crystal; space group; case; measured; functional; remark; result
SrPd3Au2; #191; neutral palladium self-interstitial, 36 atoms/cell; -; LDA; -; N(E) within ~0.4 eV of E_F 0.628 states/eV per atom
ZnIn2TiO6; #146; neutral oxygen self-interstitial, 40 atoms/cell; -; DD-RSH-CAM; -; "theoretical maximum bandgap in the neighbourhood of the Fermi energy 5.220 eV; theoretical HOMO-LUMO energy gap ΔE_HL 5.220 eV"
NaLi2Sb (110); #225; slab thickness = 16.7 Å; -; HISS+SOC; -; theoretical direct band gap 1.412 eV
YInGaN3 (001); #4; slab thickness = 10.6 Å; -; r2SCAN; -; IP 3.74 eV
Ta2Mo3; #166; neutral vacancy on the molybdenum sublattice (next to 4 Mo and 4 Ta), 35 atoms/cell; -; PBEsol+DMFT; -; "largest paramagnetic-state d-shell local moment at long times 0.089 μB; maximum instantaneous local moment of a d shell 1.765 μB"
Ti2TaMoS8; #44; -; -; LDA; doubtful: the average over energy may be far from the value at the Fermi level itself, and can even change the other way; N(E) within ~0.4 eV of E_F 0.481 states/eV per atom
MgZn2S3; #119; neutral sulfur self-interstitial, 30 atoms per supercell, pure elements as reference; -; PBEsol; -; formation energy 1.23 eV
K2SCl6; C2/m; -; -; mBEEF; -; formation enthalpy -1.10 eV atom⁻¹
KNa2CrO4 (100); #121; slab thickness = 5.7 Å; -; PBEsol; -; surface energy σ 0.43 J/m²
BaPdAgZn; R3m; -; -; optB86b-vdW; -; "N(E) within ~0.2 eV of E_F 0.401 states/eV per atom; average Fermi velocity 5.672 10⁵ m/s"
In3N2As; #156; tin-for-indium substitution (site 1 of 6), on 1 of 18 sublattice sites; -; MACE-MPA-0 (machine-learned potential); -; substitution energy 0.22 eV
Sc6O4N; #5; -; -; PBEsol; -; "N(E) within ~0.4 eV of E_F 0.378 states/eV per atom; Voigt–Reuss–Hill shear modulus 105.5 GPa; VRH Young's modulus 261.4 GPa; maximum phonon frequency at Γ (simulation cell) 543.7 1/cm; energy relative to the composition-weighted average of Sc6N5 and Sc6O5 in their C2/m forms -44.19 meV/atom; Voigt-Reuss-Hill Poisson ratio ν_VRH 0.239"
chrome carbide (Cr3C2); #167; -; Cr3C2 (Pnma): bulk modulus = 292 GPa (powder, synchrotron XRD in a diamond anvil cell to 44.5 GPa); r2SCAN; -; B_0 302 GPa
Ti2ZnSn; #123; antimony-for-tin substitution, on 1 of 8 sublattice sites; -; HSE06; -; N(E) within ~0.4 eV of E_F 0.499 states/eV per atom
ordered InP0.5As0.5 (110); #29; slab thickness = 10.3 Å; -; AM05; -; electron affinity χ 4.24 eV
Ni3Bi2Se2; #12; neutral vacancy on the bismuth sublattice (site 1 of 2), 28 atoms/cell; -; r2SCAN; -; N(E) within ~0.4 eV of E_F 0.381 states/eV per atom
calcium tin oxide (CaSnO3); #148; yttrium-for-calcium substitution, on 1 of 8 sublattice sites; undoped CaSnO3 (R-3): band gap = 4.4 eV (powder, optical absorption); HSE06; -; "theoretical maximum bandgap in the neighbourhood of the Fermi energy 4.409 eV; theoretical HOMO-LUMO energy gap ΔE_HL 0.000 eV"
Ga4Al4Te3Se5; #156; antimony-for-selenium substitution (site 2 of 5), on 1 of 20 sublattice sites; -; LDA; doubtful: it includes the strain energy of another functional's geometry; substitution energy 2.15 eV
Mn2AuC; #194; neutral vacancy on the gold sublattice, 32 atoms per supercell, pure elements as reference; -; PBEsol; -; formation energy 1.69 eV
Pd6SnTe2; #157; bromine-for-tellurium substitution, on 1 of 12 sublattice sites; -; MACE-MPA-0 (machine-learned potential); -; substitution energy 1.03 eV
Ta5WAl2C4; P-3m1; neutral B interstitial, 48-atom cell, from the pure elements; -; MACE-MPA-0 (machine-learned potential); -; formation energy 0.92 eV
Be2Hg5Te7; Cm; neutral Te vacancy (site 1 of 7), 42-atom cell, from the pure elements; -; SevenNet-0 (machine-learned potential); -; formation energy 1.09 eV
In2Te; P-3m1; neutral In-on-Te antisite, 54-atom cell, In-rich; -; PBEsol; doubtful; formation energy 0.48 eV
K3NbO2S2 (110); #42; slab thickness = 6.9 Å; -; HSE06; -; "mean NN distance 2.287 angstrom; separation of the film's two opposite outermost atomic planes 5.589 angstrom; shortest interatomic distance 1.775 angstrom"
BaSr8Ca4 (100); #87; slab thickness = 22.1 Å; -; r2SCAN; -; "mean NN distance 4.080 angstrom; separation of the film's two opposite outermost atomic planes 21.87 angstrom; shortest interatomic distance 3.959 angstrom"
TaMo8; I4/mmm; (110) surface, 13.3 Å film; -; HSE12s; -; theoretical band gap 0.00 eV
Zr4RuOs3Fe4Sn4; #215; -; -; HSE06; -; "calculated density 11.36 g/cm³; mean NN distance 2.716 angstrom; a 6.329 angstrom; average distance d_avg from Ru to the 8 nearest atoms 2.785 angstrom; average distance d_avg from Os to the 8 nearest atoms 2.756 angstrom"
Ti4FeNi (101); #123; slab thickness = 11.3 Å; -; OFR2; -; N(E) within ~0.2 eV of E_F 1.039 states/eV per atom
Ta3W4Mo2; P-3m1; -; -; vdW-DF-C09; -; average volume per atom 16.3 Å^3/atom
HfZr2MoN4; #156; niobium-for-hafnium substitution, on 1 of 4 sublattice sites; -; r2SCAN+SOC; doubtful: it includes the strain energy of another functional's geometry; substitution energy 0.84 eV
1T-PdSe2; P-3m1; -; PdSe2 (Pbca): volume = 21.20 Å³/atom (diffraction); rVV10; -; average volume per atom 21.0 Å^3/atom
Zr3Co2In3; #157; -; -; PBEsol; -; N(E) within ~0.4 eV of E_F 0.611 states/eV per atom